First-principles data

Calculations on Sr3Ir2S7 (C2/m, No. 12) with r2SCAN meta-GGA (remark: doubtful: it includes the strain energy of another functional's geometry) yield a ΔEf of -1.17 eV atom⁻¹.
Calculations on ordered Mg0.5Zn0.5F2 (Cmmm, No. 65) (+1.5% shear strain between [010] and [001]) with DFT (PBE) yield an E(ε) − E(0) of 0.341 meV atom⁻¹ and a shear stress component of 0.623 GPa.
With r2SCAN meta-GGA, we obtain for Ca4Mn9O17 (C2, No. 5) a total magnetic moment per atom of 1.23 μB per atom.
With r2SCAN meta-GGA, we obtain for LuNi2Ga2C (I4/mmm, No. 139) a DOS within ~0.2 eV of EF of 0.438 states/eV per atom.
With r2SCAN meta-GGA, we obtain for anti-NiAs-type niobium nitride a wavenumber of the lowest-lying optical phonon at the Brillouin zone centre (negative if imaginary) of 173.5 cm⁻¹.
With PBE0@PBE, we obtain for MgCdZnO3 (Imm2) (-3% uniaxial strain along [100]) a theoretical bandgap of 2.90 eV.
Calculations on LiTi3S6 (P-3m1, No. 164) (+2% biaxial strain in the (0001) plane) with r2SCAN meta-GGA yield a DOS within ~0.2 eV of EF of 0.408 states/eV per atom.
With GW (G0W0@PBE), we obtain for ordered AlTe0.25Se0.25S0.5 (P3m1, No. 156) (at 3 GPa) a theoretical bandgap of 1.06 eV.
With MACE-MPA-0 (machine-learned potential), we obtain for LuDyFe4 (F-43m, No. 216) (remark: without LO-TO splitting) a maximum zone-center phonon frequency (no LO-TO splitting) of 249 cm⁻¹.
Calculations on CsVMo2O8 (P-3m1, No. 164) with SCAN yield a total magnetic moment per atom of 0.17 μB per atom.
With DFT (PBEsol), we obtain for VTaNbC3 (P3m1, No. 156) a DOS within ~0.4 eV of EF of 0.430 states/eV per atom.
Calculations on HfZr5N6 (P-6m2, No. 187) (+2.4% biaxial strain in the (10-10) plane) with r2SCAN meta-GGA yield a DOS within ~0.4 eV of EF of 0.291 states/eV per atom, an E(ε) − E(0) of 23.15 meV atom⁻¹ and a mean in-plane stress σ∥ (positive = tensile) of 12.56 GPa.
Calculations on KAlTe2 (I4/mcm, No. 140) (+2% biaxial strain in the (001) plane) with MACE-MPA-0 (machine-learned potential) yield an E(ε) − E(0) of 2.635 meV atom⁻¹ and a mean in-plane stress σ∥ (positive = tensile) of 0.604 GPa.
Calculations on NaCuF2 (P4/mmm, No. 123) with WC yield an average Fermi velocity of 1.902 10⁵ m/s.
As measured, BN (F-43m) has a volume of 5.91 Å³/atom (diffraction). Calculations on BN (P-6m2) with vdW-DF-cx yield a mean atomic volume of 8.7 Å^3/atom.
Experiment gives MnS (F-43m) a volume of 21.95 Å³/atom (diffraction). Calculations on manganese sulfide (R-3m, No. 166) with DFT (PBEsol) yield a mean atomic volume of 16.0 Å^3/atom.
Calculations on Cs2LiAlH6 (Fm-3m, No. 225) with DFT (PBEsol) (remark: without LO-TO splitting) yield a maximum zone-center phonon frequency (no LO-TO splitting) of 1339 cm⁻¹.
Calculations on BiScSTe2 (R3m, No. 160) with PBE+D3(BJ) yield an isotropic shear modulus μ (Hill approximation) of 28.11 GPa, a Young's modulus E in the Hill approximation of 69.77 GPa, a stiffness matrix element C11 of 87.05 GPa, a stiffness matrix element C12 of 23.66 GPa and a stiffness matrix element C13 of 28.34 GPa.
With DFT (PBE), we obtain for Zr3TaTi4Si8 (Pmm2) a mean atomic volume of 16.1 Å^3/atom.
With DFT (PBE), we obtain for MnPtAs (P-62m, No. 189) (spins ferromagnetic) a lattice parameter along the a axis of 6.668 Å, a unit-cell edge length c of 3.806 Å, a density of 11.05 g/cm³ and an average nearest-neighbor distance of 2.557 Å.
Calculations on ordered Si0.5Ge0.25Sn0.25 (P-4m2, No. 115) (+2.4% biaxial strain in the (001) plane, other dimensions held) with DFT-LDA yield a wavenumber of the lowest-lying optical phonon at the Brillouin zone centre (negative if imaginary) of 79.16 cm⁻¹.
Calculations on ordered Cd0.5Zn0.5O (Cm, No. 8) (at 12 GPa) with DFT (PBEsol) yield a mean atomic volume of 12.6 Å^3/atom.
Calculations on 1T-platinum diselenide (at 1.5 GPa) with DFT-LDA (remark: without LO-TO splitting) yield a maximum zone-center phonon frequency (no LO-TO splitting) of 222 cm⁻¹.
Calculations on Cd2MnSeTe2 (Imm2, No. 44) (-3% biaxial strain in the (001) plane) with DFT-LDA (remark: doubtful: the gap is so narrow that the bands may be inverted) yield a mh* (harmonic average over directions) of 0.084 mₑ.